Simulation summary

Task: estimate the r²SCAN+rVV10 result for PdICl (Pc).
Answer: volume per atom 26.9 Å³ per atom

Q: What does r²SCAN+rVV10 give for BaBe2N2 (P4/mbm, No. 127)?
A: The formation enthalpy is -1.19 eV/atom.

Task: estimate the HSE06 result for PdTeI4 (P21/c).
Answer: calculated band gap E_g 1.08 eV

Q: What does r2SCAN give for U2Nb (P6/mmm, No. 191)?
A: The volume per atom is 19.0 Å³ per atom.

Q: What does PBE give for In4Hf3O12 (R3)?
A: The net magnetic moment μ is 0.00 Bohr magnetons per atom.

Task: estimate the PBE0 result for BaThO3 (Imma, No. 74).
Answer: volume per atom 18.2 Å³ per atom
Experiment gives BaThO3 (Pm-3m) a volume of 17.98 Å³/atom (diffraction).

Q: What does r2SCAN give for Sc2FeSi2 (P4/mbm)?
A: The largest atom-resolved magnetic moment is 2.36 μ_B, the magnetisation μ_0M is 0.00 T, the abs(P(E_F)) is 0.0 % and the E(lowest non-FM order) − E(FM) is -36 meV per magnetic atom.

Q: What does r2SCAN give for GdPt2Si2 (P4/nmm, No. 129)?
A: The elastic shear modulus is 45 GPa and the modulus of elasticity in tension is 124 GPa.

Task: estimate the PBE result for rock-salt SrSe (Fm-3m).
Answer: volume per atom 31.2 Å³ per atom
In experiments on it, the volume is 30.23 Å³/atom (diffraction).

Q: What does r²SCAN+rVV10 give for MgPdF6 (R-3, No. 148)?
A: The bulk modulus B is 48 GPa.

Q: What does PBE give for CeCoZn (P-62m, No. 189)?
A: The volume per atom is 17.9 Å³ per atom.

Q: What does r²SCAN+U give for Mn2FeSbO6 (R3)?
A: The largest atom-resolved magnetic moment is 4.16 μ_B, the magnetisation μ_0M is 0.51 T and the E(lowest non-FM order) − E(FM) is -95.8 meV per magnetic atom.
Experimentally, Mn2FeSbO6 (ilmenite-type, Fe/Sb disordered, R-3) has a saturation moment per atom of 0.435 μB (ceramic, 10 K, SQUID magnetometry).

Task: estimate the r²SCAN+rVV10 result for Mg3P2 (P-3m1, No. 164).
Answer: volume per atom 19.2 Å³ per atom
In experiments on Mg3P2 (Pn-3m), the volume is 20.75 Å³/atom (diffraction).

Q: What does r2SCAN give for MnFePt2 (I4/mmm)?
A: The density is 14.35 g/cm³, the ΔE vs. competing phases is 39 meV/atom, the cohesive energy E_c is 5.33 eV/atom and the DOS at E_F is 0.38 per eV per atom.

Task: estimate the r²SCAN+rVV10 result for LiPrZnSb2 (P21/m).
Answer: density 5.83 g/cm³, ΔE vs. competing phases 37 meV/atom and DOS at E_F 0.03 per eV per atom

Task: estimate the r2SCAN result for M'-LuTaO4.
Answer: density 9.77 g/cm³, ΔE vs. competing phases -64 meV/atom and cohesive energy E_c 7.47 eV/atom
Measurements on LuTaO4 (phase not stated) find a density of 9.75 g/cm³.